Calculated properties

Ga4TeSeS2 (P3m1) by PET-MAD-S 1.6+D3(BJ) (machine-learned potential) → shear modulus (Hill average) 18.67 GPa, Young's modulus (Hill average) 46.70 GPa, elastic constant C11 96.24 GPa, elastic constant C12 26.21 GPa, elastic constant C13 11.98 GPa, elastic constant C33 32.18 GPa
ReMoW<sub>2</sub>S<sub>8</sub> (#156) by rev-vdW-DF2 → density of states within about 0.4 eV of the Fermi level 0.248 states/eV per atom
CoIrSi<sub>2</sub> (#4), ε<sub>biax</sub> = +1% in the (001) plane by GGA-PBEsol → volume 12.1 Å³/atom
Zn<sub>2</sub>CdS<sub>2</sub>Te (#156), ε<sub>biax</sub> = +0.5% in the (11-20) plane by PW91 → calculated band gap 0.00 eV
ordered AlP<sub>0.75</sub>As<sub>0.25</sub> (#38), ε<sub>biax</sub> = -3.6% in the (001) plane by PET-OMat-S (machine-learned potential) → lowest optical phonon at the zone centre (negative if imaginary) 69.29 cm⁻¹
Al<sub>2</sub>YLaO<sub>6</sub> (#155), ε<sub>biax</sub> = +2.4% in the (0001) plane by GW (G0W0@PBE) → calculated band gap 6.71 eV
AlCNi<sub>3</sub> (#221) by DFT-LDA → calculated band gap 0.00 eV
WRuO<sub>5</sub> (#38) by SevenNet-l3i5 (machine-learned potential) → volume 13.5 Å³/atom
silver gallate (AgGaO<sub>2</sub>) (#156) by MACE-MPA-0 (machine-learned potential) → volume 13.9 Å³/atom; vs expt.: AgGaO2 (Pna21): volume 13.59 Å³/atom (293 K, diffraction)
Zn<sub>3</sub>Cd<sub>3</sub>MgSe<sub>7</sub> (#160), (0001) biaxial strain, ε<sub>∥</sub> = +4.5%, ε<sub>⊥</sub> = 0 by DFT-LDA → mean electron effective mass 0.07 m_e
Al<sub>2</sub>GaAs<sub>3</sub> (#156), (0001) biaxial strain, ε<sub>∥</sub> = +1.5%, ε<sub>⊥</sub> = 0 by GGA-PBEsol (remark: without LO-TO splitting) → highest zone-center phonon frequency 360 cm-1
nickel hexathiohypodiphosphate (NiPS<sub>3</sub>), ultrathin sheet by GGA-PBEsol (remark: not the ground state) → largest spin moment on one atom 1.096 μB